DFT results

* alpha-BaZn2As2: HSEsol mean atomic volume 22.6 Å^3/atom; vs observed: volume = 23.19 Å³/atom (diffraction)
* neodymium iron aluminum oxide Nd2FeAlO6 (P2_1/c): DFT-HSE06 mean atomic volume 11.3 Å^3/atom
* Mg3Rh (C2/m): DFT-r2SCAN mean atomic volume 17.9 Å^3/atom; vs observed: Mg3Rh (P63cm): volume = 18.62 Å³/atom (diffraction)
* Sc-Os-Tl-Ga compound Sc4Os2TlGa (I4/mmm): DFT-r2SCAN mean atomic volume 18.7 Å^3/atom
* TaBr2F2 (Cmce): r2SCAN+rVV10 mean atomic volume 23.8 Å^3/atom
* Li2BiInF6 (C2221): DFT-r2SCAN mean atomic volume 14.5 Å^3/atom
* lithium lead fluoride LiPbF3 (Pm-3m): DFT-PBE mean atomic volume 12.1 Å^3/atom
* β-triuranium octoxide: r2SCAN+U mean atomic volume 15.4 Å^3/atom; vs observed: volume = 15.27 Å³/atom (diffraction)
* lithium cobalt chromium oxide LiCo2CrO4 (C2/c): r2SCAN+U mean atomic volume 9.2 Å^3/atom
* cesium copper manganese sulfide CsCuMn3S4 (Ima2): DFT-PBE mean atomic volume 26.0 Å^3/atom
* barium rhodate (Imma), no spin: DFT-r2SCAN mean atomic volume 12.9 Å^3/atom; vs observed: BaRhO3 (P63/mmc): volume = 13.78 Å³/atom (diffraction)
* Mn-Cu-In compound MnCu4In (F-43m): DFT-r2SCAN mean atomic volume 13.8 Å^3/atom
* lithium nickel gallium germanide Li4Ni3GaGe2 (R3m): DFT-r2SCAN mean atomic volume 12.0 Å^3/atom
* sodium cerium sulfide NaCeS2 (R-3m): DFT-PBE mean atomic volume 25.0 Å^3/atom
* vanadium molybdenum fluoride VMoF6 (P312): r2SCAN+U mean atomic volume 12.5 Å^3/atom
* Hf-Co compound HfCo6 (P-6m2): DFT-r2SCAN mean atomic volume 12.2 Å^3/atom
* cesium copper tantalum selenide Cs2CuTaSe4 (C2): DFT-HSE06 mean atomic volume 35.1 Å^3/atom
* K2FeIO6 (P-31c): r2SCAN+U mean atomic volume 14.6 Å^3/atom
* cubic potassium niobate: DFT-PBE mean atomic volume 13.1 Å^3/atom; vs observed: KNbO3 (P4mm): volume = 12.98 Å³/atom (diffraction)
* Li-Zr-Ir-Sn compound LiZrIrSn (F-43m): DFT-PBE mean atomic volume 17.1 Å^3/atom
* W3Fe2SiC3 (Amm2): DFT-r2SCAN mean atomic volume 10.8 Å^3/atom
* ErFeO3 (Pnma): r2SCAN+U mean atomic volume 11.1 Å^3/atom; vs observed: volume = 11.15 Å³/atom (diffraction)
* lanthanum hafnium oxide La2HfO5 (C2/c): DFT-r2SCAN mean atomic volume 15.2 Å^3/atom
* silver manganese fluoride AgMnF6 (P-1): r2SCAN+rVV10 mean atomic volume 12.2 Å^3/atom
* NaSi2BO6 (C2): DFT-r2SCAN mean atomic volume 8.7 Å^3/atom
* cesium lanthanum telluride CsLaTe2 (R-3m): DFT-r2SCAN mean atomic volume 43.9 Å^3/atom
* PbFCl-type samarium oxychloride: DFT-r2SCAN mean atomic volume 17.9 Å^3/atom; vs observed: volume = 17.76 Å³/atom (diffraction)
* Sc-V-Re compound ScVRe (Imma): DFT-PBE mean atomic volume 16.9 Å^3/atom
* zirconium platinum silicide Zr4PtSi2 (Cmmm): DFT-r2SCAN mean atomic volume 18.8 Å^3/atom
* Mn-Ni-Be compound MnNiBe (P6_3/mmc): DFT-r2SCAN mean atomic volume 10.5 Å^3/atom
* IrBC3N3 (C2/m), no spin: DFT-r2SCAN mean atomic volume 13.4 Å^3/atom
* beta-silver metavanadate (C2/m): DFT-r2SCAN mean atomic volume 13.4 Å^3/atom; vs observed: AgVO3 (C2/c): volume = 14.08 Å³/atom (diffraction)